Calculated properties

Experimentally, Li2MgMn3O8 (P4332) has a net moment of 0.643 μB/atom (roughly, at 1.8 K, by magnetisation measurements, on a polycrystal). When Li2MgMn3O8 (space group R-3m) is calculated with DFT-PBE, the magnetization M is 0.64 μB/atom.

When HgI (I4/mmm) is measured, the band gap is 2.37 eV (at 300 K, by optical absorption, on a single crystal). We ran GW (G0W0@PBE) on moschelite (HgI) and found that its computed VBM–CBM gap is 2.36 eV.